orthorhombic MgSiN2 in No. 33 by r2SCAN+D3(BJ) (remark: without LO-TO splitting) => top optical phonon 978 cm⁻¹ [measured: highest zone-centre phonon = 1026 cm⁻¹ (wurtzite-derived orthorhombic, powder, Raman)]
LaGaAl in No. 187 by DFT (PBEsol) (remark: without LO-TO splitting) => top optical phonon 329 cm⁻¹
Na3WO3F3 in No. 146 by r2SCAN meta-GGA (remark: without LO-TO splitting) => top optical phonon 935 cm⁻¹
ZrRu2Si in No. 225, at p = 1.5 GPa by DFT (PBEsol) (remark: without LO-TO splitting) => top optical phonon 263 cm⁻¹
Ga2Te5 in No. 87 by r2SCAN meta-GGA (remark: without LO-TO splitting) => top optical phonon 233 cm⁻¹
CuO in F-43m, +2.4% uniaxial strain along [110], other dimensions held by MACE-MPA-0 (machine-learned potential) (remark: without LO-TO splitting) => top optical phonon 273 cm⁻¹ [measured: unstrained CuO (monoclinic tenorite, C2/c): highest zone-centre phonon = 633.5 cm⁻¹ (powder, in situ Raman)]
D019 Fe3Sn by HSE12s (remark: doubtful: the cells may be in different spin or electronic states, so their differences needn't come from the stated change; without LO-TO splitting) => top optical phonon 260 cm⁻¹
AsGaO2S in No. 99 by vdW-DF2 (remark: without LO-TO splitting) => top optical phonon 519 cm⁻¹
BaZrSi2O7 in No. 5 by MACE-MPA-0 (machine-learned potential) (remark: without LO-TO splitting) => top optical phonon 929 cm⁻¹
TiVCo2Bi2 in No. 115, in the TiVCo2Sb2 lattice by DFT (PBEsol) (remark: without LO-TO splitting) => top optical phonon 277 cm⁻¹
BaFe2C2 in No. 139 by r2SCAN meta-GGA (remark: without LO-TO splitting) => top optical phonon 609 cm⁻¹
Ca3SSe2 in No. 164, at p = 2 GPa by r2SCAN meta-GGA (remark: without LO-TO splitting) => top optical phonon 301 cm⁻¹
LaY2LuO6 in P3m1, -1% biaxial strain in the (0001) plane by DFT (PBEsol) (remark: without LO-TO splitting) => top optical phonon 544 cm⁻¹
Zn5Se4Te in No. 119, (100) in-plane biaxial strain of +2% by PET-OMAD-S+D3(BJ) (machine-learned potential) (remark: without LO-TO splitting) => top optical phonon 234 cm⁻¹
CdPb2Sn2Te5 in No. 44, in the MgPb2Sn2Te5 lattice by r2SCAN meta-GGA (remark: without LO-TO splitting) => top optical phonon 122 cm⁻¹
InAl3Sb2As2 in No. 160, in the InGa3Sb2As2 lattice by r2SCAN meta-GGA (remark: without LO-TO splitting) => top optical phonon 372 cm⁻¹